First-principles data

| Crystal | Space group | Case | measured | Theory | Remark | Result |
|---|---|---|---|---|---|---|
| Hf3Zr2C2N3 | Cm | neutral C vacancy (next to 5 Hf and 1 Zr), 30-atom cell | - | GGA-PBE | - | density of states within about 0.4 eV of the Fermi energy 0.258 states/eV per atom |
| FeSe | P4/nmm | 2D sheet, 3 layers | - | rev-vdW-DF2 | doubtful | average nearest-neighbour interatomic distance 2.299 Å; geometric thickness (center to center of the outermost atoms) 13.81 Å; average layer spacing d_avg 5.502 Å |
| 4H-Ge | - | (0001) face, 13.3 Å film, hydrogen-capped | - | rSCAN | - | computed E_g (direct) 0.367 eV |
| Sc6GaTe2 | P-62m | - | - | optB88-vdW | - | density of states within about 0.4 eV of the Fermi energy 1.102 states/eV per atom |
| TiO2 | - | (110)-oriented film, about 13 Å thick | - | GGA-PBE | - | electron affinity χ 5.24 eV |
| Al3PAs2 | Imm2 | - | - | GGA-PBE | - | unit-cell parameter a 3.998 Å; b 11.99 Å; c 5.652 Å |
| ordered GeSe0.5Te0.5 | P21/m | 2D sheet, 1 layer | - | HSE06@PBE | - | E_vac − E_VBM 4.36 eV |
| ordered W0.5Mo0.5O3 | P4/nmm | O-site N (next to 1 W), 1 in 24 | - | GGA-PBEsol | - | substitution energy 4.89 eV |
| LaOF | F-43m | (110) surface, 8.2 Å film | - | LDA | doubtful: it includes the strain energy of another functional's geometry | E_surf 0.95 J/m^2 |
| theta-Al2Cu | I4/mcm | - | volume = 14.96 Å³/atom (diffraction) | GGA-PBE | - | volume per atom 14.9 Å³ per atom |
| Ni2MnFe | P4/mmm | - | - | MEAM (force field) | doubtful: it relaxed to a cell whose proportions differ from the given one's by over 8% | softest optical mode frequency at q = 0 (negative if unstable) 99.21 1/cm |
| InGa7Se8 | P1 | neutral Ga vacancy (site 4 of 7), 32-atom cell | - | PBE+D3(BJ) | - | mean outward relaxation of the nearest neighbours around the defect -0.286 Å; maximum host-atom displacement Δr_max 1.303 Å |